First-principles data

open-framework silicon (Si24) (Cmcm) was studied in r²SCAN+rVV10, where its net magnetization equals 0.00 μ_B/atom. Within r²SCAN+rVV10, manganese(II) metaphosphate (C2) is found to have a mean atomic volume of 13.2 Å³/atom. As measured, MnP2O6 (C2/c) has a volume of 12.59 Å³/atom (diffraction). Eu4H3Cl5 (P-42m) was studied in r²SCAN, where its net magnetization equals 2.33 μ_B/atom. Ta5VIrAu (Pmm2) was studied in r²SCAN, where its formation energy equals -0.28 eV/atom.